DFT results

spinel MnO4Rh2
functional: DFT-r2SCAN
atomic volume: 11 Å^3/atom

C2H4O2SeS (Pc)
functional: r2SCAN+D4
atomic volume: 12 Å^3/atom
measured: volume = 11.87 Å³/atom (173 K, diffraction)

La2MgMnO6 (R-3), (10-14) surface
functional: DFT-r2SCAN
VBM depth below vacuum: 6.0 eV

CaO4Y2 (Pnma)
functional: DFT-r2SCAN
volumetric mass density: 4.85 g/cm^3
energy relative to competing phases: 61 meV/atom
E_coh per atom: 6.71 eV per atom

Co (Fm-3m)
functional: r2SCAN+rVV10
site magnetic moment (max.): 1.95 Bohr magnetons
volume magnetization μ_0M: 2.00 T
magnitude of the spin polarisation of the Fermi-level density of states: 59 %
energy by which FM order is favored over the best competing order: 271 meV per magnetic atom
measured: saturation magnetisation = 1.759 T (γ); Co (cubic close-packed (fcc), nanocrystalline, Fm-3m): ordered moment = 1.8 μB (film, 21.6 nm, for Co, 300 K, SQUID magnetometry)

Hf3Se (Cmcm)
functional: DFT-r2SCAN
G: 51 GPa
E-modulus: 134 GPa

Ba4FeO8Ta (Cmmm)
functional: r2SCAN+U
E_f: -3.0 eV per atom

CdSb2 (I4_122)
functional: DFT-r2SCAN
atomic volume: 32 Å^3/atom

Fe3Ge (Pm-3m)
functional: r2SCAN+DMFT at 600 K with a fixed double counting
magnetic-ion contribution to the states at the poorer edge of the DMFT gap (0 if there is no gap or a wide band sets it): 0.00 %

YHf2N3 (P-3m1), (10-13) surface
functional: DFT-r2SCAN
electron work function: 2.5 eV

CeLaN2 (R-3m)
functional: DFT-r2SCAN
remark: the magnetic order is undecided
site magnetic moment (max.): 0.47 Bohr magnetons
volume magnetization μ_0M: 0.00 T
magnitude of the spin polarisation of the Fermi-level density of states: 0.00 %
energy by which FM order is favored over the best competing order: -2 meV per magnetic atom

BCe2Pt2Rh4 (I4/mmm)
functional: DFT-r2SCAN
G: 49 GPa
E-modulus: 136 GPa

As4S5 (P2_1/m)
functional: diffusion Monte Carlo on cohesion (with LDA's fixed nodes, against r2SCAN+rVV10)
ΔE_coh (DMC − DFT): -0.16 eV per atom

CuNi3O6 (P1)
functional: DFT-r2SCAN
atomic volume: 10 Å^3/atom

Ca2O10Si2TiZr (P-1)
functional: DFT-r2SCAN
E_f: -3.4 eV per atom

churchite-(Y) (YPO4·2H2O)
functional: HSE06+D3
E_f: -2.2 eV per atom

SnTc2Ti3 (P-3m1)
functional: DFT-r2SCAN
volumetric mass density: 7.93 g/cm^3
energy relative to competing phases: -18 meV/atom
E_coh per atom: 5.50 eV per atom
N(E_F): 0.19 per eV per atom

CaP3Rh5 (Cmcm), (0 1 0)-oriented surface
functional: DFT-r2SCAN
specific surface energy: 1.5 J/m^2

C16H12N2ClF (P-1), (0 1 0)-oriented surface
functional: r2SCAN+rVV10
specific surface energy: 0.1 J/m^2

Ag2In2S3Se (C2), (1 1 0)-oriented surface
functional: r2SCAN+rVV10
specific surface energy: 0.5 J/m^2

zinc-blende GaP (F-43m)
functional: r2SCAN+rVV10
bulk modulus K: 90 GPa
measured: bulk modulus = 87.5 GPa (zinc blende, single crystal, single-crystal XRD in diamond anvil cell)

CaPt4Si2 (P4_2/mnm), (2 2 1)-oriented surface
functional: DFT-r2SCAN
specific surface energy: 1.4 J/m^2

La2MgO4 (Cmce)
functional: G₀W₀@r2SCAN (with r2SCAN's spin-orbit coupling added)
theoretical lowest direct G₀W₀ quasiparticle gap including SOC: 5.66 eV
lowest direct bandgap relative to the fundamental bandgap (one-shot GW with spin-orbit interaction): 0.00 eV

In2PSb (I-42d), (1 0 2)-oriented surface
functional: r2SCAN+rVV10
specific surface energy: 0.7 J/m^2

FePt2Ti (I4/mmm)
functional: DFT-r2SCAN
site magnetic moment (max.): 3.04 Bohr magnetons
volume magnetization μ_0M: 0.54 T
magnitude of the spin polarisation of the Fermi-level density of states: 19 %
energy by which FM order is favored over the best competing order: 105 meV per magnetic atom

perovskite CaFeO3 (Pnma)
functional: DFT-r2SCAN
G: 87 GPa
E-modulus: 221 GPa

C3K4N6Sr (Im-3m), (3 2 1)-oriented surface
functional: r2SCAN+rVV10
specific surface energy: 0.8 J/m^2

Cu2FeO4 (Imma)
functional: r2SCAN+U+rVV10
atomic volume: 10 Å^3/atom

ErHPb (P-6m2)
functional: r2SCAN+rVV10
volumetric mass density: 10.86 g/cm^3
energy relative to competing phases: -25 meV/atom
N(E_F): 0.21 per eV per atom

BaCoF4 (Cmc2_1), (0 1 0)-oriented surface
functional: DFT-r2SCAN
specific surface energy: 0.3 J/m^2

Pt3Ta (Pmmn)
functional: DFT-r2SCAN
atomic volume: 16 Å^3/atom
measured: volume = 15.39 Å³/atom (diffraction)

XA-type CoFe2Si
functional: DFT-r2SCAN
bulk modulus K: 216 GPa